[DFT (LDA)] O1-NiO2 (P-3m1), +0.8% uniaxial strain along [1-100] (remark: doubtful: it relaxed to a cell whose proportions differ from the given one's by over 8%): volume = 9.3 Å³/atom
[SG4] intermetallic Ta2MoLi (P4/mmm, no. 123): volume = 15.8 Å³/atom
[DFT (LDA)] TaZrCN (Pmm2, no. 25): volume = 11.2 Å³/atom
[DFT (r2SCAN)] MgInP (magnesium indium phosphide) (P3m1, no. 156): volume = 22.5 Å³/atom
[hybrid DFT (HSE06)] intermetallic Ti2Pd3 (C2/m, no. 12) (remark: doubtful: it relaxed to a cell whose proportions differ from the given one's by over 8%): volume = 15.2 Å³/atom; vs experiment: Ti2Pd3 (Cmcm): volume 15.33 Å³/atom (diffraction)
[DFT (LDA)] ScSH (P-6m2, no. 187): volume = 11.6 Å³/atom
[HISS] IrPdSi2 (Pmc21): volume = 14.2 Å³/atom
[SevenNet-0 (machine-learned potential)] CdPbF6 (R-3) (remark: doubtful: it relaxed to a cell whose proportions differ from the given one's by over 8%): volume = 17.7 Å³/atom
[DFT (r2SCAN)] LiNb3O8 (C2/c): volume = 11.5 Å³/atom; vs experiment: LiNb3O8 (P21/c): volume 11.40 Å³/atom (diffraction)
[AM05] intermetallic Sc3MgAg2 (P4/mmm, no. 123): volume = 20.4 Å³/atom
[PET-OMat-S (machine-learned potential)] TaZr2MoP4 (Pmm2): volume = 16.9 Å³/atom
[DFT (r2SCAN)] intermetallic MoMnFeAl (P4mm, no. 99), under biaxial strain of +2.4% in the (100) plane: volume = 12.8 Å³/atom
[DFT-PBEsol] KNa2Au3BiSb (R3m): volume = 25.9 Å³/atom
[DFT (r2SCAN)] MgZn3Se2Te2 (P3m1, no. 156): volume = 26.8 Å³/atom
[MACE-MPA-0+D3(BJ) (machine-learned potential)] Cs2SnHgBr6 (cesium tin mercury bromide) (R-3, no. 148): volume = 37.0 Å³/atom
[DFT-PBEsol] monoclinic Ba2BiTaO6, uniaxial [001] strain of -1%: volume = 15.5 Å³/atom
[DFT-PBEsol] intermetallic BaRh3Ga2 (P6/mmm, no. 191): volume = 17.9 Å³/atom
[hybrid DFT (HSE06)] Rb2SrPb2Se4 (rubidium strontium lead selenide) (C2/m, no. 12): volume = 35.5 Å³/atom
[TM] alpha-elemental tin: volume = 34.3 Å³/atom; vs experiment: volume 34.19 Å³/atom (diffraction)
[hybrid DFT (HSE06)] intermetallic NiPtCuAl (Pmmm, no. 47): volume = 12.6 Å³/atom
[DFT (LDA)] rock-salt SrO (Fm-3m): volume = 16.2 Å³/atom; vs experiment: volume 17.19 Å³/atom (298 K, diffraction)
[PET-OMat-S (machine-learned potential)] Al2BP2As (I-4m2, no. 119), under biaxial strain of -0.8% in the (001) plane: volume = 18.2 Å³/atom
[B3LYP+SOC] CoSb2-type iridium dinitride, uniaxial [100] strain of -1.5%: volume = 9.3 Å³/atom
[PET-OMAD-S (machine-learned potential)] Mg5S3SeTe (Imm2, no. 44): volume = 25.2 Å³/atom
[CHGNet 0.3.0 (machine-learned potential)] Cu2In (Cmcm), +0.5% biaxial strain in the (001) plane: volume = 15.8 Å³/atom
[SevenNet-l3i5 (machine-learned potential)] In5As3S3 (Pmm2): volume = 29.8 Å³/atom
[SCAN+rVV10] TaAs2 (P-1): volume = 17.6 Å³/atom
[DFT (r2SCAN)] CsNaK4I6 (cesium sodium potassium iodide) (C2/m, no. 12): volume = 45.1 Å³/atom
[HISS] SrRu2GeAs (I4mm, no. 107): volume = 18.8 Å³/atom
[hybrid DFT (HSE06)] Cs2YbCl4 (cesium ytterbium chloride) (I4/mmm, no. 139), under biaxial strain of +1.5% in the (001) plane: volume = 38.0 Å³/atom
[DFT (r2SCAN)] Ba2CdTeO6 (R-3, no. 148): volume = 14.7 Å³/atom
[SevenNet-0 (machine-learned potential)] rutile VO2 (P42/mnm), -0.75% biaxial strain in the (110) plane: volume = 10.3 Å³/atom; vs experiment: unstrained VO2 (P42/mnm): volume 9.77 Å³/atom (diffraction)